Computed values

compound, space group, case, theory, remark, calculated VBM–CBM gap [eV], experiment
O2 P1, "Im-3, No. 204", -, r²SCAN+D4, -, 3.72, -
Co5 Hg1, "Cmmm, No. 65", -, mBEEF, -, 0.00, -
Sc4 Se3 Te3, "R-3m, No. 166", -, rev-vdW-DF2, -, 0.19, -
Co7Al, Fm-3m, -, DFT-r2SCAN, -, 0.00, -
Ga3 In1 P2 Sb2, "Cc, No. 9", -, SCAN0, doubtful, 0.85, -
thoreaulite (Ta2SnO6), -, +1% axial strain in the [010] direction, DFT-HSE06, -, 3.14, -
vanadyl arsenate, "P4/nmm, No. 129", at the lattice parameters of VPO5, TASK, -, 2.60, -
SrIr2Si2, I4/mmm, +1.5% uniaxial strain along [100], TASK, -, 0.00, -
N2 Sc1 Ti1, "P4/mmm, No. 123", at the lattice parameters of ScZrN2, DFT-HSE06, -, 0.00, -
Hf1 Pt1 Se6 Sn1, "P3m1, No. 156", -, HSE06+D3(BJ), -, 0.64, -
S6 Sn1 Ti1 Zr1, "R-3, No. 148", "R-3-ordered, unlike-pair fraction 100%", HSE06+D3, -, 1.26, -
WO3, Pm-3m, at 5 GPa, DFT (LDA), -, 0.58, WO3 (phase not stated) at ambient pressure: band gap 2.8 eV (orthorhombic)
Ti3Pt12Cu, P4/mmm, -, DFT-r2SCAN, -, 0.00, -
VPt2S6, P-3m1, at 4 GPa, rev-vdW-DF2+SOC, -, 0.00, -
As4 La1 Sc3 Se4, "Pm, No. 6", -, evGW0@r²SCAN, -, 0.42, -
zirconium digermanide, "P6222, No. 180", -, DFT-HSE06, -, 0.00, "ZrGe2 (oC12 (ZrSi2), Cmcm): band gap 0 eV (a metal, no gap)"
LiNbO3-type lithium tantalate, -, -, GW (G0W0@r²SCAN), -, 5.52, band gap 4.7 eV
Ba3 Ga2 O6, "R-3c, No. 167", -, DFT-HSE06, -, 4.28, -
rock salt lutetium bismuthide, "Fm-3m, No. 225", -1% axial strain in the [001] direction, LDA+SOC, -, 0.00, "unstrained LuBi (Fm-3m): band gap 0 eV (metallic, no gap)"
Pd1 Pt2 Se6, "P-31m, No. 162", sheared by +0.75% between the [11-20] and [1-100] axes, r²SCAN+D3(BJ), -, 0.00, -
Cd3 Hg1 Te4, "Fmm2, No. 42", +0.75% axial strain in the [110] direction, DFT-HSE06, -, 1.06, "Cd0.75Hg0.25Te (alloy, F-43m): optical gap 1.03 eV (film, electrodeposited, annealed at 300 C, optical absorption)"
Hf6 P3 S2 Se4, "C2/m, No. 12", -, rev-vdW-DF2, -, 0.00, -
SnCN2, P63/mmc, -, DFT-r2SCAN, -, 0.00, -
diarsenic trisulfide, "P-1, No. 2", +0.5% axial strain in the [010] direction, GLLB-SC, -, 3.21, unstrained As2S3 (amorphous): optical gap 2.35 eV
C2 Hf3 Sc1 Te2, "P-3m1, No. 164", "P-3m1-ordered, unlike-pair fraction 0%", DFT-HSE06, -, 0.00, -
NaCuZrTe3, Cmcm, -, N12, -, 0.00, -
Al1 B8 In1 P6 Sb4, "Pm, No. 6", +1% axial strain in the [010] direction, DFT-r2SCAN, -, 0.42, -
Ta2Re, I4/mmm, on the lattice of Ta2Cr, DFT-HSE06, -, 0.00, -
Mg1 Pt9 Zr2, "P4/mmm, No. 123", +2% (110) biaxial strain, HSEsol, -, 0.00, -
Ge1 V5, "P-62m, No. 189", at the lattice parameters of Ti5Ge, DFT-r2SCAN, -, 0.00, -
In1 N5 Sc4, "I4/m, No. 87", +1.5% (001) biaxial strain, PBE0, -, 2.70, -
Ir1 Ni1 Pt1, "Imma, No. 74", under 4.5 GPa, BLYP, -, 0.00, -